Computed values

[GGA-PBEsol] TiO2 in Pnma, (010) face, 3.7 Å thick film: mean nearest-neighbor separation = 1.808 Å, separation of the film's two opposite outermost atomic planes = 2.433 Å, separation of the closest pair of atoms = 1.803 Å
[LDA] Ni2SiO4 in Fd-3m: maximum site-projected spin moment = 1.531 μB [expt.: Ni2SiO4 (Pnma): ordered moment = 2.08 μB (for Ni, 2 K, neutron powder diffraction)]
[GGA-PBE] greenockite (CdS), (11-20) face, 12.6 Å thick film: valence band maximum below the vacuum level = 6.07 eV [expt.: CdS (P63mc): ionisation energy = 7.21 eV]
[Stillinger-Weber (force field)] ZnHg2S2Se in P3m1 (remark: without LO-TO splitting): highest-frequency Γ mode without LO–TO splitting = 420 1/cm
[r²SCAN] B1 ScS, (110) face, 7.3 Å thick film: mean nearest-neighbor separation = 2.541 Å, separation of the film's two opposite outermost atomic planes = 5.698 Å, separation of the closest pair of atoms = 2.465 Å
[GGA-PBE] SrBaF4 in R-3m, (11-20) face, 6.4 Å thick film: valence band maximum below the vacuum level = 6.13 eV
[LDA] AlPSe4 in C2, neutral vacancy on the aluminum sublattice (V(Al)), 36 atoms per supercell, pure elements as reference (remark: doubtful: it includes the strain energy of another functional's geometry): formation energy E_f = 3.62 eV
[revPBE] hexagonal La2O3, (0001) face, 18.6 Å thick film: conduction band minimum below the vacuum level = 1.23 eV [expt.: La2O3 (P-3m1): electron affinity = 1.9 eV]
[HSE] Ba2TiO4 in I4/mmm, (001) surface, 6.7 Å film: valence band maximum below the vacuum level = 4.19 eV
[GGA-PBE] PdPtGeSi in Pmc2_1, (010) face, 18.5 Å thick film: E_vac − EF = 4.68 eV
[GGA-PBEsol] Al2Ga2InAs5 in R3m, (11-20) face, 6.1 Å thick film: conduction band minimum below the vacuum level = 4.91 eV
[GGA-PBEsol] tetragonal scheelite BiVO4 in I41/a: volume = 12.6 Å³ per atom [expt.: BiVO4 (Pbcn): volume = 13.44 Å³/atom (diffraction)]